Computed values

With PBEsol, we obtain for orthorhombic Zn4Mg3O7 [#44] a conduction-band effective mass of 0.25 m_0.

With MACE-MPA-0 (machine-learned potential), we obtain for FeSi-type cobalt monosilicide (at 8 gigapascals) a volume of 10 Å3/atom.

With PET-OMAD-S (machine-learned potential), we obtain for trigonal ordered Ge0.125Si0.875C [#156] an elastic tensor component C44 of 144.2 GPa.

Calculations on Ba2ZrTiO6 [P4/mmm] with PBE0 yield a calculated lowest direct band-gap energy E_dir of 4.125 eV.

Calculations on orthorhombic AlB2N3 [#44] (sheared by +0.75% between the [010] and [001] axes) with GW (G0W0@PBEsol) yield a calculated energy gap of 4.5 eV.

With HSEsol, we obtain for trigonal ordered CdBeS1.5Te0.5 [#156] a calculated lowest direct band-gap energy E_dir of 0.316 eV.

With PBE, we obtain for tetragonal BiNaTe2 [#141] (remark: doubtful: it includes the strain energy of another functional's geometry) a total energy with respect to the P4/mmm structure of -75.75 meV atom⁻¹.

Calculations on tetragonal NbZr2HfO8 [#121] with optB88-vdW (remark: doubtful) yield a D(E) averaged from about 0.4 eV below to about 0.4 eV above E_F of 0.336 states/eV per atom.

Calculations on rhombohedral PbSiGe2 [#160] (-1% uniaxial strain parallel to [1-100]) with PBEsol yield a unit-cell parameter a of 4.135 Å, a lattice parameter c of 20.85 Å, a ρ_calc of 6.100 g/cm3, a mean NN distance of 2.475 Å, a shortest Ge–X distance (X in the first shell) of 2.383 Å and a longest Ge–X distance (X = first-shell neighbor) of 2.735 Å.

Calculations on hexagonal iron disilicide [#191] with PBE (remark: doubtful) yield a D(E) averaged from about 0.2 eV below to about 0.2 eV above E_F of 1.042 states/eV per atom, a ⟨v_F⟩ of 2.755 10⁵ m/s and a total energy with respect to the P4/mmm structure of 733.8 meV atom⁻¹.

With SevenNet-0 (machine-learned potential), we obtain for hexagonal lithium arsenide [#191] a lowest zone-center optical phonon frequency (negative if imaginary) of 72.31 1/cm.

With SevenNet-l3i5 (machine-learned potential), we obtain for tetragonal strontium yttrium niobate [#123] an elastic tensor component C11 of 283.1 GPa, an elastic tensor component C12 of 69.21 GPa, an elastic tensor component C13 of 52.16 GPa, an elastic tensor component C33 of 279.1 GPa and an elastic tensor component C44 of -102.7 GPa.

With PBEsol, we obtain for rhombohedral GePb4C5 [#160] a ρ_calc of 9.332 g/cm3, a mean NN distance of 2.037 Å, a unit-cell parameter a of 3.238 Å, a lattice parameter c of 56.51 Å and a Pb-site bond distance averaged over the first neighbor shell of 2.811 Å.

With PBE, we obtain for rhombohedral SnPbMg2Li4 [#166] a unit-cell parameter a of 4.771 Å, a lattice parameter c of 23.39 Å, a ρ_calc of 4.346 g/cm3, a mean NN distance of 2.896 Å, a shortest Li–X distance (X in the first shell) of 2.881 Å and a longest Li–X distance (X = first-shell neighbor) of 2.966 Å.

With PBE, we obtain for trigonal MoSiC2 [#156] a heat of formation of 0.2 eV/atom.

Calculations on trigonal MnMgO2 [#156] with PBE (remark: not the ground state; without LO-TO splitting) yield a highest-frequency Γ mode without LO–TO splitting of 499 1/cm.

Calculations on cubic ordered GaSb0.25As0.75 [#215] (+1.5% uniaxial strain parallel to [110]) with GFN1-xTB (tight binding) yield an elastic strain energy of 1.205 meV atom⁻¹ and a uniaxial stress (+ tensile, − compressive) of 1.026 GPa.

Calculations on Ge5SiN8 [I-4] (+1% biaxial strain in the (001) plane) with PET-OMAD-S (machine-learned potential) yield a volume of 11 Å3/atom.

Calculations on orthorhombic ordered Ge0.375Si0.625 [#25] (+1% (001) biaxial strain) with Tersoff (force field) (remark: without LO-TO splitting) yield a highest-frequency Γ mode without LO–TO splitting of 510 1/cm.

Calculations on Zr2WTaSi4 [Pm] with SevenNet-0 (machine-learned potential) yield a Voigt–Reuss–Hill shear modulus of 51.69 GPa, a Young's modulus (Voigt–Reuss–Hill average) of 140.5 GPa, a ν (Hill average) of 0.359, a longitudinal acoustic velocity (polycrystalline average) of 5.272 km s⁻¹, a polycrystalline shear wave velocity of 2.474 km s⁻¹ and a Debye temperature derived from elastic moduli of 327.6 K.

With r2SCAN, we obtain for Sc2InAl3Mg3O12 [Cm] (+1.5% biaxial strain in the (001) plane) a unit-cell parameter a of 5.724 Å, a unit-cell edge length b of 9.914 Å, a lattice parameter c of 8.424 Å, a ρ_calc of 3.927 g/cm3, a mean NN distance of 1.933 Å and a shortest O–X distance (X in the first shell) of 1.830 Å.

With SevenNet-0+D3(BJ) (machine-learned potential), we obtain for wurtzite MgTe [P63mc] (-2.4% biaxial strain in the (0001) plane) a volume of 32 Å3/atom. As measured, unstrained MgTe (P63mc) has a volume of 33.00 Å³/atom (diffraction).

Calculations on wurtzite lithium chloride with vdW-DF-cx yield a volume of 21 Å3/atom. As measured, LiCl (Fm-3m) has a volume of 17.00 Å³/atom (diffraction).

With PBEsol, we obtain for Pd [Fm-3m] an elastic tensor component C44 of 77.14 GPa, a ν (Hill average) of 0.381, a longitudinal acoustic velocity (polycrystalline average) of 4.767 km s⁻¹, a polycrystalline shear wave velocity of 2.089 km s⁻¹ and a Debye temperature derived from elastic moduli of 287.9 K. As measured, Pd (Fm-3m) has a C44 of 71.6 GPa (single crystal, 298 K), a Poisson's ratio of 0.394 (fcc, 298 K, annealed), a longitudinal speed of sound of 4.68 km/s, a transverse speed of sound of 1.9 km/s (fcc) and a Debye temperature of 275 K (fcc, calorimetric, approximate).